Computed values

Formula, Space group, expt., Theory, Volume [Å³/atom]
Y3Cu2Ga3, Cmcm, -, r²SCAN, 20
tetragonal Li2PbMgO4, I-4m2, -, r²SCAN, 10
tetragonal Nb3AuZn, I4mm, -, r²SCAN, 17
monoclinic Ga3SiCN3, Pm, -, r²SCAN, 11
tetragonal LaAgIn2, I4/mmm, -, r²SCAN, 26
monoclinic Y3Co4, C2/m, -, r²SCAN, 20
rhombohedral AuScO2, R-3m, -, HSE, 14
CaFe2O4-type CaGa2O4, -, CaGa2O4 (P21/c): volume = 13.29 Å³/atom (diffraction), r²SCAN, 10